{"compound": "Pr2Co2Al", "space_group": "Immm, orthorhombic", "method": "r2SCAN", "mean atomic volume [A^3/atom]": 21.0, "experimental value": "volume 20.26 Å³/atom (diffraction)"}
{"compound": "M-fergusonite SmTaO4", "method": "r2SCAN", "mean atomic volume [A^3/atom]": 12.9}
{"compound": "GeTe", "space_group": "R-3m", "method": "r²SCAN+rVV10", "mean atomic volume [A^3/atom]": 28.5, "experimental value": "GeTe (Fm-3m): volume 27.16 Å³/atom (diffraction)"}
{"compound": "Sc2RhGa8", "space_group": "P4/mmm, tetragonal", "method": "r2SCAN", "mean atomic volume [A^3/atom]": 16.8}
{"compound": "Nb7Fe3B8", "space_group": "P6/mmm", "method": "r2SCAN", "mean atomic volume [A^3/atom]": 11.0, "experimental value": "volume 11.01 Å³/atom (295 K, diffraction)"}
{"compound": "Y4SbAs2Se", "space_group": "P2/m, monoclinic", "method": "r²SCAN+rVV10", "mean atomic volume [A^3/atom]": 25.5}
{"compound": "FeAl2(PO4)3", "space_group": "P1", "method": "r²SCAN+U", "mean atomic volume [A^3/atom]": 14.9}
{"compound": "VCo3In2", "space_group": "P4/mmm", "method": "r2SCAN", "mean atomic volume [A^3/atom]": 14.1}
{"compound": "YAtBr2", "space_group": "C2/m, monoclinic", "method": "r²SCAN+rVV10", "mean atomic volume [A^3/atom]": 38.4}
{"compound": "Lu4CoB13", "space_group": "P4/mnc, tetragonal", "method": "r2SCAN", "mean atomic volume [A^3/atom]": 9.7, "experimental value": "volume 10.61 Å³/atom (diffraction)"}
{"compound": "Pd3Pt2Sb2", "space_group": "C2/m, monoclinic", "method": "r2SCAN", "mean atomic volume [A^3/atom]": 17.7}
{"compound": "RbV(SO4)2", "space_group": "P-3, trigonal", "method": "r²SCAN+U", "mean atomic volume [A^3/atom]": 14.2}
{"compound": "C15H7NO3S", "space_group": "P-1, triclinic", "method": "r²SCAN+rVV10", "mean atomic volume [A^3/atom]": 10.6}
{"compound": "SrLaSi2", "space_group": "Cmcm, orthorhombic", "method": "r2SCAN", "mean atomic volume [A^3/atom]": 27.3}
{"compound": "CoSnS", "space_group": "P21/c, monoclinic", "method": "r2SCAN", "mean atomic volume [A^3/atom]": 16.5}
{"compound": "Rb3BrCl6", "space_group": "Pbam", "method": "r²SCAN+rVV10", "mean atomic volume [A^3/atom]": 30.7}
{"compound": "K3Ce3InSe8", "space_group": "R-3m, rhombohedral", "method": "r²SCAN+rVV10", "mean atomic volume [A^3/atom]": 31.6}
{"compound": "ScRuRhAl", "space_group": "Pmmm, orthorhombic", "method": "r2SCAN", "mean atomic volume [A^3/atom]": 14.7}
{"compound": "NbSn", "space_group": "Cmcm, orthorhombic", "method": "r2SCAN", "mean atomic volume [A^3/atom]": 20.6}
{"compound": "Pb2MnSbO8", "space_group": "C2/m", "method": "r2SCAN", "mean atomic volume [A^3/atom]": 12.5}
{"compound": "Ca6AgGa2", "space_group": "P42/mnm, tetragonal", "method": "r2SCAN", "mean atomic volume [A^3/atom]": 29.4}
{"compound": "Tl2UCl5F", "space_group": "Cm, monoclinic", "method": "r²SCAN+rVV10", "mean atomic volume [A^3/atom]": 28.0}
{"compound": "BaAg2SeS", "space_group": "I4cm, tetragonal", "method": "r²SCAN+rVV10", "mean atomic volume [A^3/atom]": 26.9}
{"compound": "Co3Ni4", "space_group": "I4/mmm, tetragonal", "method": "r2SCAN", "mean atomic volume [A^3/atom]": 10.6}
{"compound": "LiTlIBr", "space_group": "P63mc, hexagonal", "method": "r²SCAN+rVV10", "mean atomic volume [A^3/atom]": 34.6}
{"compound": "NaNpO2(CO3)", "space_group": "Pmn21, orthorhombic", "method": "r²SCAN+U", "mean atomic volume [A^3/atom]": 14.2, "experimental value": "volume 14.16 Å³/atom (diffraction)"}
{"compound": "Na2YHgF8", "space_group": "P-1, triclinic", "method": "r2SCAN", "mean atomic volume [A^3/atom]": 13.3}
{"compound": "Ti3Ir2Sn3", "space_group": "P-62m", "method": "r2SCAN", "mean atomic volume [A^3/atom]": 17.8}
{"compound": "C15H8Br2N2", "space_group": "P-1, triclinic", "method": "r²SCAN+rVV10", "mean atomic volume [A^3/atom]": 12.0}
{"compound": "ZrTiAs2", "space_group": "P63mc, hexagonal", "method": "r2SCAN", "mean atomic volume [A^3/atom]": 18.9}
{"compound": "Cs2VO(P2O7)", "space_group": "Pnma, orthorhombic", "method": "r²SCAN+U", "mean atomic volume [A^3/atom]": 17.9, "experimental value": "volume 17.62 Å³/atom (diffraction)"}
{"compound": "Hf4FeBi2", "space_group": "I4/mcm, tetragonal", "method": "r2SCAN", "mean atomic volume [A^3/atom]": 22.6}